DFT results

## Cd2In9Na3(130) surface [Immm]
r2SCAN+rVV10 results
surface energy γ: 0.64 J/m²

## defect chalcopyrite In2Te4Zn
Boltzmann equation in r2SCAN results
lattice thermal conductivity (κ_xx + κ_yy + κ_zz)/3 at 300 K (r2SCAN, BTE): 3.63 W m⁻¹ K⁻¹
minimum principal component of κ_ph(300 K) from the BTE at the r²SCAN level: 3.61 W m⁻¹ K⁻¹
r2SCAN Boltzmann-transport lattice thermal conductivity anisotropy (highest/lowest direction) at 300 K: 1.01
average phonon linewidth-to-frequency ratio at 300 K from the Boltzmann transport equation with r2SCAN: 1.00 %
proportion of κ_L due to wave-like phonon tunnelling at 300 K (Boltzmann equation, r2SCAN): 1.00 %
experimental value: thermal conductivity = 2.1 W/(m K) (300 K)

## In4SbTe3 [I4/mmm]
r2SCAN+rVV10, for the best-conducting or the mean polarisation results
remark: above a zero of ε1 at 1.43 eV that is too damped to count
energy of the first plasmon for the polarisation of highest conductivity or averaged over polarisations: 14.15 eV

## CaO4Sc2(001) surface [Pnma]
r²SCAN results
E_vac − E_VBM: 5.98 eV